Calculated properties

formula	space group	system	method	formation energy [eV/atom]	observed
Pd2In3	No. 164	-	DFT-r2SCAN	-0.56	formation enthalpy -0.5724 eV/atom (powder, 320 K, tin solution calorimetry)
Mn2FeRu	I4/mmm	-	DFT-r2SCAN	-0.03	-
Tl3PbNi4O14	No. 51	-	DFT-r2SCAN	-0.88	-
ScGaTe2Se	P-3	-	r2SCAN+rVV10	-1.04	-
PdScTe2Br	C2/m	no spin	r2SCAN+rVV10	-1.00	-
Ag2ZnSnS3	No. 1	-	r2SCAN+rVV10	-0.45	-
Ba2CaMnSe4	No. 123	-	DFT-r2SCAN	-1.76	-
Ti2SiO6	No. 136	-	DFT-r2SCAN	-3.12	-
Mg2SbN3	No. 37	NM calculation	DFT-r2SCAN	-0.35	-
CoBr2	No. 72	-	r2SCAN+U	-0.66	CoBr2 (C6, P-3m1): formation enthalpy -220.9 kJ/mol (298 K)
Ni3ScF15	No. 173	-	DFT-r2SCAN	-2.10	-
RuIrTeO6	No. 149	-	r2SCAN+rVV10	-0.91	-
Mo5NiP2	No. 140	-	r2SCAN+rVV10	-0.32	-
MgHfZn2	No. 139	-	DFT-r2SCAN	-0.20	-
CaBi2SiO6	No. 14	-	DFT-r2SCAN	-2.25	-
W2O3	R-3c	-	DFT-r2SCAN	-1.67	-